Simulation summary

InAlAsBi [No. 25] was studied in PET-OMat-S (machine-learned potential), where its lowest optical phonon at the zone centre (negative if imaginary) equals 46.38 cm⁻¹. Cs2CdPbI6 [Fm-3m] was studied in PBEsol, where its volume equals 44.6 Å³ per atom. Ca<sub>3</sub>BN<sub>2</sub>Br<sub>3</sub> [No. 155] ((0001) plane strained biaxially by +3%) was studied in PBEsol, where its theoretical smallest direct gap equals 3.216 eV. Mo<sub>3</sub>Ir<sub>3</sub>Ge<sub>2</sub>Si [No. 174] was studied in PBE, where its density of states within about 0.2 eV of the Fermi level equals 0.924 states/eV per atom. Gd<sub>5</sub>Ni<sub>2</sub>Al<sub>2</sub> [No. 55] was studied in PBE+U, where its volume equals 23.6 Å³ per atom. Within r2SCAN, Na<sub>2</sub>CaVF<sub>7</sub> [No. 74] is found to have a largest spin moment on one atom of 1.850 μB. MgZrRuAl [F-43m] was studied in PBE, where its density of states within about 0.2 eV of the Fermi level equals 0.738 states/eV per atom and its mean Fermi velocity equals 3.404 10⁵ m/s. Within RPBE, CuAu-ordered Ga<sub>2</sub>AsSb [No. 115] is found to have a formation energy of -0.26 eV per atom. Ti<sub>3</sub>Co<sub>3</sub>Ge<sub>2</sub>Si [No. 189] was studied in PBEsol, where its formation energy equals -0.75 eV per atom. ZrCS [No. 12] was studied in PET-OMat-S (machine-learned potential), where its volume equals 15.0 Å³ per atom. Within PBEsol, an atomically thin sheet of TiSnS<sub>4</sub> is found to have a mean distance to the nearest neighbour of 2.460 Å, a height between the outermost atoms of 2.897 Å, a lattice constant a of 3.506 Å, a lattice constant b of 6.194 Å and a mean distance from the Ti site to its 6 nearest neighbours of 2.444 Å. FeCoNi [No. 44] ((001) plane strained biaxially by +1%) was studied in LDA, where its net magnetic moment equals 1.59 μB per atom. In experiments on unstrained Fe0.333Co0.333Ni0.333 (alloy, Fm-3m), the saturation moment per atom is 1.702 μB (5 K, SQUID magnetometry). Within LDA, R8 Si (remark: doubtful) is found to have an elastic Debye temperature of 609.6 K. Experiment gives Si (phase not stated) a Debye temperature of 645 K (low temperature limit). trigonal Li<sub>2</sub>ZrF<sub>6</sub> ((0001) plane strained biaxially by -1%) was studied in PBEsol, where its strain normal to the (0001) plane equals 0.754 %. Within PET-OMat-S (machine-learned potential), Co4N [Pm-3m] (on the lattice of Mn4N) is found to have a longitudinal speed of sound in a polycrystal of 6.361 km/s, a transverse speed of sound in a polycrystal of 3.448 km/s and an elastic Debye temperature of 522.8 K. zinc-blende ZnS [F-43m] was studied in PBEsol+U, where its theoretical band gap equals 2.40 eV. Measurements on ZnS (F-43m) find a band gap of 3.6 eV (β, 0 K). Within PBE, InGa3AlN5 [Cm] (+3% uniaxial strain along [100], other dimensions held) is found to have a mean electron effective mass of 0.13 electron masses. Within PBEsol, Na<sub>2</sub>PtC<sub>2</sub> [No. 164] is found to have a theoretical band gap of 0.18 eV. FeNiSbI [No. 156] was studied in PBEsol, where its formation energy equals 0.10 eV per atom. Within PBE, Fe2Co2N [P4/mmm] (-1.6% biaxial strain in the (001) plane) is found to have a strain normal to the (001) plane of 1.061 %. LiLaAg<sub>2</sub> [No. 123] (uniaxial strain ε = +1.6% along [110]) was studied in PW91, where its density of states within about 0.2 eV of the Fermi level equals 0.667 states/eV per atom, its mean Fermi velocity equals 5.144 10⁵ m/s, its energy relative to the unstrained cell equals 0.515 meV/atom and its uniaxial stress, positive in tension equals 0.483 GPa. Within PET-OMat-S (machine-learned potential), RuNbO4 [Cmmm] (remark: without LO-TO splitting) is found to have a highest zone-center phonon frequency of 644 cm⁻¹. Within PBEsol, MoSb<sub>2</sub> [No. 58] ((001) plane strained biaxially by +0.8%) is found to have a lattice constant a of 6.342 Å, a lattice constant b of 6.922 Å, a density of 8.217 g/cm³, a mean distance to the nearest neighbour of 2.707 Å and a shortest distance from Sb to its first shell of neighbours of 2.707 Å. Within PBEsol, Co5PdNi4 [P3m1] (-2.25% biaxial strain in the (0001) plane) is found to have a strain normal to the (0001) plane of 1.502 %.